Calculations on antiperovskite Cr3GaN [Pm-3m] with DFT (LDA) yield a mean atomic volume of 10.5 Å³/atom.
Calculations on Ba₂HfZrO₆ [P4/mmm] (+3% uniaxial deformation along [100]) with PET-OMat-S (machine-learned potential) yield a mean atomic volume of 15.2 Å³/atom.
Calculations on face-centered cubic Li with PET-OMat-S (machine-learned potential) yield a mean atomic volume of 20.1 Å³/atom. Experiment gives it a volume of 21.35 Å³/atom (diffraction).
Calculations on GeZrN2 [P-6m2] with DFT-r2SCAN yield a mean atomic volume of 12.8 Å³/atom.
With DFT-r2SCAN, we obtain for InSc₂AlN₄ [P4̄m2] ((001)-plane biaxial strain: -0.75%) a mean atomic volume of 13.6 Å³/atom.
Calculations on Ga₃AlN₄ [P3m1] ((101̄0)-plane biaxial strain: +2.4%) with DFT-PBEsol yield a mean atomic volume of 11.5 Å³/atom.
With DFT-PBEsol, we obtain for ScTaO₂ [Pnnm] ((100)-plane biaxial strain: -0.5%) a mean atomic volume of 10.6 Å³/atom.
With SevenNet-l3i5 (machine-learned potential), we obtain for KScHf₂O₆ [Amm2] a mean atomic volume of 14.0 Å³/atom.
Calculations on Hg₄SSeTe₂ [P4̄2m] with DFT (LDA) yield a mean atomic volume of 30.0 Å³/atom.
Calculations on Ca₂LaCP [P4mm] ((001)-plane biaxial strain: +0.75%) with PET-OMAD-S (machine-learned potential) yield a mean atomic volume of 24.6 Å³/atom.
Calculations on YAl3N4 [C2/m] with DFT-PBEsol yield a mean atomic volume of 11.8 Å³/atom.
Calculations on Li₆NBr₃ [C2/m] with DFT-PBE yield a mean atomic volume of 19.0 Å³/atom. Experiment gives Li6NBr3 (Fm-3m) a volume of 17.59 Å³/atom (diffraction).
With DFT (LDA), we obtain for Sr₂SnPbO₆ [Pmm2] a mean atomic volume of 14.3 Å³/atom.
Calculations on HfSnS₃Se [P3m1] with rev-vdW-DF2 yield a mean atomic volume of 23.3 Å³/atom.
With DFT-PBE, we obtain for SnSiO₄ [Cmmm] (at 8 GPa) a mean atomic volume of 9.9 Å³/atom.
With DFT (LDA), we obtain for RbPbI₂Br [Pmmm] (at 4 GPa) a mean atomic volume of 35.0 Å³/atom.
With DFT-r2SCAN, we obtain for Na₃V₆N₁₁ [P4bm] ((100)-plane biaxial strain: +2.4%) a mean atomic volume of 14.3 Å³/atom.
With MACE-MPA-0+D3(BJ) (machine-learned potential), we obtain for MgSnO2 [P4mm] a mean atomic volume of 16.8 Å³/atom.
Calculations on Y₃ScP₄ [Pm3̄m] with DFT-r2SCAN yield a mean atomic volume of 22.0 Å³/atom.
Calculations on C54 TiSi2 [Fddd] (-2.4% biaxial strain in the (001) plane) with PET-OMAD-S (machine-learned potential) yield a mean atomic volume of 13.2 Å³/atom. Measurements on unstrained TiSi2 (Fddd) find a volume of 14.14 Å³/atom (diffraction).
Calculations on α-Si₃N₄ (-2.4% uniaxial deformation along [0001]) with DFT-PBE yield a mean atomic volume of 10.5 Å³/atom. When unstrained Si3N4 (P31c) is measured, the volume is 10.49 Å³/atom (diffraction).
Calculations on HfO₂ [P3₂21] with DFT-PBEsol yield a mean atomic volume of 24.3 Å³/atom. In the lab, HfO2 (P21/c) shows a volume of 11.53 Å³/atom (diffraction).
Calculations on Li₂AgSn [F4̄3m] (at 5 GPa) with TPSS yield a mean atomic volume of 15.9 Å³/atom. As measured, Li2AgSn (F-43m) at ambient pressure has a volume of 17.58 Å³/atom (diffraction).
Calculations on Sc₂YAlAs₄ [Pmmm] (at 5 GPa) with CHGNet 0.3.0 (machine-learned potential) yield a mean atomic volume of 20.4 Å³/atom.
With DFT-PBE, we obtain for Zn₂GaAl₃O₈ [Cm] ((001)-plane biaxial strain: -0.75%) a mean atomic volume of 10.3 Å³/atom.
Calculations on Ag₂I₃ [R3̄c] with DFT (LDA) (remark: doubtful: it relaxed to a cell whose proportions differ from the given one's by over 8%) yield a mean atomic volume of 28.8 Å³/atom.
Calculations on B₃NP₂ [P3m1] (+0.75% uniaxial deformation along [112̄0]) with GFN1-xTB (tight binding) yield a mean atomic volume of 10.0 Å³/atom.
With DFT-PBE, we obtain for Ag₂CuSn [Pm] (-1.6% uniaxial deformation along [010]) a mean atomic volume of 17.9 Å³/atom.
Calculations on L10 NiFe (-0.5% uniaxial deformation along [100]) with MACE-MPA-0 (machine-learned potential) yield a mean atomic volume of 11.4 Å³/atom. In experiments on unstrained NiFe (P4/mmm), the volume is 11.49 Å³/atom (diffraction).
With SCAN, we obtain for CoTa2 [Fm-3m] a mean atomic volume of 16.9 Å³/atom. In experiments on CoTa2 (I4/mcm), the volume is 15.49 Å³/atom (diffraction).
With MACE-MPA-0 (machine-learned potential), we obtain for HfMoN₂ [P3̄m1] a mean atomic volume of 11.3 Å³/atom.
With DFT-PBEsol, we obtain for NaBiTi₂O₆ [R3] a mean atomic volume of 11.6 Å³/atom.